Simulation summary

CaC2-type CeC₂ by PBE0 -> volume 16 A^3/atom [experimental value: volume = 16.21 Å³/atom (diffraction)]
BaB₆ [Pm3̄m, No. 221] by revPBE -> volume 11 A^3/atom [experimental value: volume = 11.11 Å³/atom (diffraction)]